## Ta3Pt in Pm-3n
DFT (r2SCAN) results
mean net atomic charge of Ta from Bader analysis: 0.72 e
mean net atomic charge of Pt from Bader analysis: -2.17 e

## Mn2Ta in No. 227
DFT (r2SCAN) results
volume: 13.8 Å³/atom
measured: Mn2Ta (P63/mmc): volume 13.26 Å³/atom (diffraction)

## LiH3As2O7 in C2/m
DFT (r2SCAN) results
second-order elastic constant C44: 33.9 GPa
second-order elastic constant C55: 38.0 GPa
second-order elastic constant C66: 20.0 GPa
second-order elastic constant C15: -3.3 GPa
second-order elastic constant C25: 3.5 GPa
second-order elastic constant C35: 6.6 GPa

## Ra2HgO2Br2 in C2/m
hybrid DFT (HSE06) results
computed VBM–CBM gap: 4.58 eV